Computed values

Within GGA-PBEsol, B2 ruthenium monoaluminide (Pm-3m) (fixed RuGa cell) is found to have a N(E) within ~0.2 eV of EF of 0.796 states/eV per atom, an average electron speed at the Fermi level of 5.578 10⁵ m/s, a Hill-averaged shear modulus GH of 110.5 GPa, an E_Hill of 281.6 GPa, a stiffness matrix element C11 of 322.2 GPa and a stiffness matrix element C12 of 150.2 GPa. In experiments on unstrained RuAl (Pm-3m), the shear modulus is 106 GPa (polycrystal, experimental column of Table 8). In experiments on unstrained RuAl (B2, Pm-3m), the Young's modulus is 267 GPa.